Computed values

rigid-ion Morse (force field) predicts that ordered Sn₀.₅Ge₀.₅O₂ (space group Cmmm) (biaxial ε∥ = +1%, (001) plane) (remark: without LO-TO splitting) has a highest phonon wavenumber at q = 0 (without LO–TO splitting) of 894 1/cm. DFT (PBE) predicts that Sr₂ZrSnO₆ (space group I4/m) (P = 6 GPa) has an atomic volume of 13.5 Å³ per atom. HSE06@PBE gives BaSrHf2O6 (space group P4/mmm) (+1.6% biaxial strain in the (001) plane) a computed band gap of 5.27 eV. DFT (PBE) predicts that ordered Sc₀.₈Ga₀.₂N (space group I4/mmm) (cell parameters taken from Sc₄InN₅) has an average nearest-neighbor distance of 2.242 angstrom and an average of the 6 shortest interatomic distances from the Ga site of 2.259 angstrom. DFT (PBEsol) predicts that ZnN₂O₆ (space group Pa3̄) has a unit-cell parameter a of 7.484 angstrom, a D_calc of 3.001 g cm⁻³, an average nearest-neighbor distance of 1.350 angstrom, a minimum first-shell distance around N of 1.255 angstrom and a maximum first-shell N–neighbour separation r_max of 1.255 angstrom. EAM (force field) gives CoNi₄Cu₅ (space group P6̄m2) (biaxial ε∥ = -1.5%, (0001) plane) a strain energy per atom of 5.655 meV per atom and a direction-averaged in-plane stress σip (positive for tension) of -5.495 GPa. PET-OMat-S (machine-learned potential) predicts that MgPb₃ (space group P6̄m2) has a Hill shear modulus of 4.76 GPa, a Hill-averaged Young's modulus of 13.73 GPa, a C11 of 51.32 GPa, a C12 of 43.22 GPa, a C13 of 29.51 GPa and a C33 of 55.32 GPa. DFT (PBE) gives ordered Rb₀.₅K₀.₅Cl (space group P4/mmm) (uniaxial strain ∥ [100]: +1.5%, transverse dimensions constant) a wavenumber of the lowest-lying optical phonon at the Brillouin zone centre (negative if imaginary) of 49.31 1/cm, a one-third of the trace of the high-frequency dielectric tensor of 2.263 and a direction-averaged n(0) of 1.504. DFT (LDA) predicts that GeBiSbS4 (space group I-4m2) has a wavenumber of the lowest-lying optical phonon at the Brillouin zone centre (negative if imaginary) of -178.2 1/cm. PW91 gives K2TaNbO6 (space group R3m) (+4.5% biaxial strain in the (0001) plane, other dimensions held) a me* of 1.62 m₀. DFT (PBEsol) gives Ge2Si3 (space group C2/m) (+1.2% biaxial strain in the (001) plane) a maximum first-shell Si–neighbour separation r_max of 2.421 angstrom and a (001) out-of-plane strain of -0.878 %. DFT (PBEsol) predicts that Co₃Cu₃Sn₂ (space group R3m) has a unit-cell parameter a of 4.173 angstrom, a unit cell dimension c of 20.77 angstrom, a D_calc of 9.622 g cm⁻³ and an average nearest-neighbor distance of 2.531 angstrom. DFT (r2SCAN) gives BeZn₃Te₄ (space group P3m1) a computed band gap of 2.16 eV. DFT (PBEsol) predicts that 27R-silicon carbide (space group R3m) (biaxial ε∥ = -2.4%, (0001) plane) has a computed band gap of 1.74 eV. As measured, unstrained SiC (4H, P63mc) has a band gap of 3.25 eV (300 K). WC gives Rh₃Si₂ (space group P3̄m1) a density of states within about 0.2 eV of the Fermi energy of 0.243 states/eV per atom. SevenNet-0 (machine-learned potential) gives ordered GaAs₀.₆Sb₀.₄ (space group Imm2) an enthalpy of formation of -0.25 eV per atom. BLYP predicts that LaAgO₂ (space group P6₃/mmc) (P = 5 GPa) has a wavenumber of the lowest-lying optical phonon at the Brillouin zone centre (negative if imaginary) of 21.28 1/cm, a one-third of the trace of the high-frequency dielectric tensor of 4.615, a direction-averaged n(0) of 2.148 and a ne − no of -0.019. DFT (PBE) predicts that BiAlO₃ (space group P6₃/mmc) has an atomic volume of 13.2 Å³ per atom. PBE+D3(BJ) gives PbZnGeS₄ (space group R3m) an atomic volume of 23.0 Å³ per atom. hybrid DFT (HSE06) gives ordered Mg₀.₅Zn₀.₅O (space group P4/mmm) (uniaxial strain ∥ [100]: +2%, transverse dimensions constant) a computed direct band gap of 4.699 eV. Measurements on Mg0.5Zn0.5O (alloy, P63mc) find a band gap of 4.5 eV (film). DFT (PBEsol) gives In₂Pb (space group Fm3̄m) (remark: without LO-TO splitting) a highest phonon wavenumber at q = 0 (without LO–TO splitting) of 90 1/cm. rev-vdW-DF2 predicts that ordered Mg₀.₅Zn₀.₅Sc₂O₄ (space group F4̄3m) has a me* of 0.56 m₀. PET-MAD-S 1.6 (machine-learned potential) gives LaB₆ (lanthanum hexaboride) (space group Pm3̄m) a Hill shear modulus of 90.97 GPa, a Hill-averaged Young's modulus of 220.1 GPa, a C11 of 297.0 GPa, a C12 of 40.93 GPa, a C44 of 72.17 GPa and a VRH Poisson's ratio of 0.210. When it is measured, the Young's modulus is 400 GPa, the C11 is 453 GPa, the C12 is 18 GPa (single crystal, 200 K, ultrasonic), the C44 is 90.1 GPa (single crystal, 300 K, sound velocity) and the Poisson's ratio is 0.2. DFT (PBEsol) gives ordered Hf₀.₅Ti₀.₅Si₂ (space group Amm2) a density of states within about 0.2 eV of the Fermi energy of 0.231 states/eV per atom. DFT (LDA) gives ZrHfS4 (space group Pmmn) an atomic volume of 19.5 Å³ per atom. DFT (PBEsol) predicts that Pt₃Ni₅Si₄ (space group P3m1) (biaxial ε∥ = +2.25%, (101̄0) plane) has a unit cell dimension c of 11.42 angstrom, a D_calc of 10.91 g cm⁻³, an average nearest-neighbor distance of 2.316 angstrom, a minimum first-shell distance around Si of 2.237 angstrom, a maximum first-shell Si–neighbour separation r_max of 3.087 angstrom and a (101̄0) out-of-plane strain of -2.171 %. DFT (PBE) gives ordered AlTa₀.₅Nb₀.₅N₂O (space group P1) (biaxial ε∥ = +1%, (001) plane) a me* of 2.72 m₀. Tersoff (force field) gives GeSi7 (space group Pm) (-1.2% uniaxial strain along [001]) an atomic volume of 20.2 Å³ per atom. PET-MAD-S 1.6 (machine-learned potential) gives WTi2V2C5 (space group R3m) a C44 of 194.8 GPa. DFT (PBEsol) predicts that La₆AlSn (space group P4/mmm) has a D_calc of 6.848 g cm⁻³, an average nearest-neighbor distance of 3.459 angstrom, a unit-cell parameter a of 4.915 angstrom, a unit cell dimension c of 9.829 angstrom and an average of the 12 shortest interatomic distances from the Sn site of 3.490 angstrom. DFT (PBE) gives MnAl₆ (space group Cmcm) (biaxial ε∥ = +1.5%, (001) plane) a maximum first-shell Al–neighbour separation r_max of 3.025 angstrom and a (001) out-of-plane strain of -1.038 %. DFT (PBE) gives ordered W₀.₇₅Mo₀.₂₅Fe₂ (space group P3m1) (biaxial ε∥ = -2%, (101̄0) plane) (remark: doubtful) an atomic volume of 11.9 Å³ per atom.